trigonal Cs3Bi2I6Cl3 [P-3m1, no. 164] by r²SCAN -> ρ 4.59 g/cc, ΔE vs. competing phases 13 meV atom⁻¹
Li2MnTeSe [I212121] by a study of an altermagnet's splitting in HSE06 (with r2SCAN's k-mesh correction) (remark: from a coarse k-mesh) -> average altermagnetic spin splitting (HSE06) 0.080 eV
La3GaI4 [Immm] by rev-vdW-DF2 -> ΔEf -1.2 eV/atom
orthorhombic NaMnO2 by r2SCAN+U -> ρ 4.23 g/cc, ΔE vs. competing phases -68 meV atom⁻¹; vs experiment: density = 4.2 g/cm³ (β)
monoclinic Cs2RbMnO4 [P21/m, no. 11] by r2SCAN+U -> ρ 4.36 g/cc
orthorhombic KLi2F3 [Immm, no. 71] by the RPA on the volume (on PBEsol's orbitals) -> volume in the random-phase approximation 11.49 Å^3/atom
Nb4Co8Al3Si [P4/mmm] by r²SCAN -> ΔEf -0.5 eV/atom
CaHf2O5 [Cc] by r²SCAN -> ρ 7.68 g/cc, ΔE vs. competing phases 91 meV atom⁻¹, cohesive energy per atom 7.24 eV/atom
PdAuSn2 [P-3m1] by r²SCAN -> average volume per atom 21 Å^3/atom
hexagonal LiSnN [P63mc, no. 186] by rev-vdW-DF2 -> total magnetic moment per atom 0.0 μB/atom
B2 ScMg [Pm-3m] by r²SCAN -> bulk elastic modulus 52 GPa
trigonal LaNi4CuH6 [P3m1, no. 156] by r²SCAN -> ΔEf -0.2 eV/atom
BaAsCl [Pnma] by PBE -> ΔEf -1.7 eV/atom
rhombohedral Fe3NiBeSi3 [R3, no. 146], spin-unpolarized by r²SCAN -> shear modulus G 140 GPa, Young modulus 348 GPa
Cs2SrTa2O7 [I4/mmm] by r²SCAN -> ρ 7.05 g/cc, cohesive energy per atom 6.21 eV/atom
rhombohedral GdPtCu3Zn [R3m, no. 160] by r2SCAN+rVV10 -> ΔEf -0.4 eV/atom
KAuSe2 [Immm] by r²SCAN -> average volume per atom 28 Å^3/atom; vs experiment: KAuSe2 (P4/mbm): volume = 27.16 Å³/atom (diffraction)
Si2H5Cl2 [P1] by r2SCAN+D4 -> total magnetic moment per atom 0.0 μB/atom
tetragonal Mn2Ge [I4/mmm, no. 139] by r²SCAN -> ρ 6.82 g/cc, cohesive energy per atom 3.60 eV/atom, DOS(EF) 0.507 per eV per atom
orthorhombic La2MnAs2S [Cmcm, no. 63] by r²SCAN -> largest local moment 3.98 μ_B, magnetisation μ0M 0.00 T, abs((N_↑ − N_↓)/(N_↑ + N_↓)) at EF 0.0 %, energy gain of the FM state over the most stable alternative spin configuration -391 meV per magnetic atom
cristobalite-type BPO4 [I-4] by PBE0 -> calculated bandgap energy 10.2 eV
trigonal Rb3Bi2Br9 [P321, no. 150] by HSE06 -> calculated min. direct gap 3.27 eV; vs experiment: Rb3Bi2Br9 (orthorhombic, Pnma): band gap = 2.62 eV
triclinic Li3Ag3F13 [P-1, no. 2] by r²SCAN -> calculated min. direct gap 1.17 eV
CoSn(BO3)2 [R-3] by r2SCAN+U -> calculated min. direct gap 3.79 eV